DFT results

ScTc2 (Fd-3m) by DFT (r2SCAN) -> formation energy -0.29 eV/atom
(01-18)-oriented Y3Zn2Al2Si4As surface (R3m) by DFT (r2SCAN) -> surface energy 0.78 J/m2
Be2TeSe (Pna21), (100) surface by r2SCAN+rVV10 -> surface energy 0.57 J/m2
(110)-oriented In3AlN4 surface (I-42m) by r2SCAN+rVV10 -> surface energy 1.95 J/m2
Mg3NiO4 (Pm-3m), temperature: 300 by Boltzmann equation in r2SCAN+U -> mean width of the phonons, as a share of their frequency, at 300 K by the Boltzmann equation in r2SCAN+U 0.85 %, share of the lattice thermal conductivity that is tunnelling between modes at 300 K by the Boltzmann equation in r2SCAN+U 1.60 %
GeSi2N2 (Cmc21), temperature: 300 by Boltzmann equation in PET-MAD, on a structure that the potential relaxed and DFT didn't -> share of the lattice thermal conductivity that is tunnelling between modes at 300 K by the Boltzmann equation in a learned potential 1.00 %, share of the heat-carrying phonons' scattering that is by four-phonon collisions at 300 K by the Boltzmann equation in a learned potential 5.0 %, free path beyond which half of the heat is carried at 300 K by the Boltzmann equation in a learned potential 127.3 nm, lattice thermal conductivity along a at 300 K by the Boltzmann equation in a learned potential 23.60 W/(m K), lattice thermal conductivity along b at 300 K by the Boltzmann equation in a learned potential 37.67 W/(m K), lattice thermal conductivity along c at 300 K by the Boltzmann equation in a learned potential 47.22 W/(m K)
Re8CuBe5 (P4/mmm) by DFT (r2SCAN) -> volume 12.4 Å³/atom
CaY2Cu15 (P6/mmm) by DFT (r2SCAN) -> bulk modulus 116 GPa
Li3Mg2Si5 (P4/mmm) by DFT (r2SCAN) -> density 2.29 g/cm³, energy above competing phases 188 meV/atom, cohesive energy 3.15 eV/atom, states at Fermi level 0.24 per eV per atom
vanadium(V) oxide (P4/n) by hybrid DFT (HSE06) -> calculated least direct gap 2.70 eV; vs expt.: V2O5 (Pmmn): smallest direct gap 2.3 eV (powder, diffuse reflectance)
FeZn (P4/mmm) by DFT (r2SCAN) -> density 8.04 g/cm³, energy above competing phases 10 meV/atom, cohesive energy 3.08 eV/atom, states at Fermi level 0.40 per eV per atom
BaPtH3 (C2/c) by r2SCAN+rVV10 -> bulk modulus 45 GPa
(001)-oriented CaPt2Be2 surface (I4/mmm) by DFT (r2SCAN) -> work function 2.59 eV
(510)-oriented MgGa3GeN5 surface (C2221) by DFT (r2SCAN) -> surface energy 2.01 J/m2
tetragonal pentatantalum trisilicide by DFT (r2SCAN) -> spin polarisation of the current, negative for the minority spin 0.00 %, lowest plasma frequency of any direction 3.91 eV, highest plasma frequency of any direction 4.02 eV, resistivity times mean free path 17.7 10⁻¹⁶ Ω m², resistivity times mean free path, along the best axis 16.9 10⁻¹⁶ Ω m², resistivity times mean free path, along the worst axis 18.1 10⁻¹⁶ Ω m²
BiPd4Te7 (R3) by isotropic Eliashberg theory in r2SCAN -> superconducting temperature by isotropic Eliashberg theory in r2SCAN 3.9 K